| compound | symmetry | system | functional | result | expt. |
|---|---|---|---|---|---|
| BiCsF₄ | #5 | - | r2SCAN | volume 20.4 Å^3/atom | - |
| AsAuCa | #129 | - | mBEEF | enthalpy of formation -0.79 eV/atom | - |
| Co₆TaW | #25 | (001) plane strained biaxially by +2%, remaining dimensions unchanged | HSE06 | theoretical bandgap energy 0.00 eV | - |
| CO₂ | #136 | P = 2 GPa | LDA | theoretical min. direct gap 7.174 eV | - |
| NiCu15 | P-6m2 | - | HSE06 | enthalpy of formation 0.03 eV/atom | - |
| HgS₄Se₂Zn₅ | #156 | - | r2SCAN | electron effective mass m* 0.16 m₀ | - |
| CuRu₂Ti₃ | #123 | - | r2SCAN | volume 14.4 Å^3/atom | - |
| C₂₄H₁₆S₂ | #4 | P = 1 GPa | TASK | theoretical bandgap energy 2.04 eV | - |
| Cu₃O₅Sr₂ | #71 | -0.75% (001) biaxial strain | r2SCAN | longest O–X distance (X = first-shell neighbor) 2.145 Å; ε⊥ (normal to the (001) plane) 0.665 % | - |
| AgBCuGaO₄ | #82 | same cell size and shape as NaAgGaBO₄ | vdW-DF-cx | density of states within about 0.2 eV of the Fermi energy 0.521 states/eV per atom | - |
| ordered SnS₀.₂₅Se₀.₂₅Te₀.₅ | #65 | - | PET-OMAD-S (machine-learned potential) | volume 28.3 Å^3/atom | - |
| ordered CdGeP₀.₅As₀.₅Bi | #1 | ordered, space group P1, 67% unlike pairs | r2SCAN | length of lattice vector a 6.245 Å; b lattice parameter 6.287 Å; c 7.210 Å; calculated density 6.447 g/cm3; average nearest-neighbor distance 2.520 Å | - |
| MgPbSn2Se4 | P2/m | +3.6% shear strain between [100] and [010] | HSE06 | theoretical bandgap energy 0.00 eV | - |
| AlS₃Ti | #62 | - | r2SCAN | volume 17.1 Å^3/atom | - |
| CdMgSe₆Zn₄ | #156 | ε_[11̄00] = -0.75%, uniaxial | HSE06 | length of lattice vector a 4.083 Å; c 20.25 Å; calculated density 4.926 g/cm3; average nearest-neighbor distance 2.486 Å; smallest first-neighbour distance of magnesium 2.533 Å; longest Mg–X distance (X = first-shell neighbor) 2.576 Å | - |
| MnNi5Ga4 | P4/mmm | at 5 GPa | AM05 | magnetization M 0.42 μ_B/atom | - |
| Cl₂MnO₂Sn₂ | #12 | parallel spins | MS1 | max. atomic spin moment ms 4.512 μ_B | - |
| AgAu₂Pd₄ | #5 | ordered, space group C2 | PET-OMat-S (machine-learned potential) | bulk modulus B0 143 GPa | - |
| ordered EuMg₀.₅Zn₀.₅Al₃ | #21 | +3% (100) biaxial strain | PBEsol | length of lattice vector a 5.955 Å; b lattice parameter 11.70 Å; c 6.232 Å; calculated density 4.251 g/cm3; average nearest-neighbor distance 2.760 Å; smallest first-neighbour distance of zinc 2.629 Å | - |
| UGe2 | Cmmm | - | TASK | magnetization M 0.73 μ_B/atom | saturation moment per atom 0.467 μB (low temperature) |
| Au₄Li | #71 | - | vdW-DF-cx | enthalpy of formation -0.20 eV/atom | - |
| ordered NbMo₀.₅W₀.₅PtAl₅ | #42 | P = 5 GPa | PBEsol | volume 14.7 Å^3/atom | - |
| Ag₂HgS₂Se₂Sn | #38 | - | PET-OMat-S (machine-learned potential) | enthalpy of formation -0.24 eV/atom | - |
| Heusler Co₂MnSi | - | (111) plane strained biaxially by +2%, remaining dimensions unchanged | PBEsol | magnetization M 1.25 μ_B/atom | unstrained Co2MnSi (Fm-3m): saturation moment per atom 1.195 μB (single crystal, 5 K, SQUID magnetometry) |